LiCl (P63mc) by r²SCAN+rVV10 => volume 20.1 Å³/atom [experiment: LiCl (Fm-3m): volume = 17.00 Å³/atom (diffraction)]
AlNi4Fe3 (112) (#139) by DFT (r2SCAN) => WF 4.43 eV
3C-aluminum nitride by GW (G0W0 from r²SCAN) => calculated bandgap 5.35 eV [experiment: band gap = 5.34 eV (zinc blende, indirect)]
LiTiVO4 (P4322) by r²SCAN+U => modulus of elasticity in shear 73 GPa, elastic modulus (E) 185 GPa
Cu4Te3S (Pmm2) by r²SCAN+rVV10 => mass per unit volume 6.61 g/cm³, energy above the lowest-energy combination of other phases 32 meV atom⁻¹, E_coh 3.48 eV/atom, density of states at the Fermi level 0.58 per eV per atom
Na10O3Cl4 (#139) by DFT (r2SCAN) => modulus of elasticity in shear 22 GPa, elastic modulus (E) 55 GPa
Al3YO6 (#15) by G0W0 from r²SCAN, before the exciton => calculated G₀W₀ quasiparticle gap (excitonic effects neglected) 7.41 eV
L21 InTiNi2 by DFT (r2SCAN) => volume 13.9 Å³/atom
Sb2SeS2 (#62) by r²SCAN+rVV10 => mass per unit volume 4.57 g/cm³, energy above the lowest-energy combination of other phases 89 meV atom⁻¹, E_coh 3.11 eV/atom
vanadyl selenite (#14) by DFT (r2SCAN) => net spin moment 0.00 μB/atom
Ba2Ru3O10 (C2/m) by DFT (r2SCAN) => incompressibility 116 GPa
La2CuAu2 (C2/m), (20-1) surface by DFT (r2SCAN) => WF 2.89 eV
CuFe2Ge2 (211) (#51) by DFT (r2SCAN) => surface energy σ 1.51 J/m2
neodymium carbodiimide (#12) by DFT (r2SCAN) => volume 14.2 Å³/atom
Hf3Bi2Sb (Cmcm) by HSE06 with spin-orbit coupling => HSE06 energy gap without minus with spin-orbit interaction 0.00 eV, HSE06 gap w/o SOC 0.00 eV
GeI3 (100) (#62) by r²SCAN+rVV10 => surface energy σ 0.12 J/m2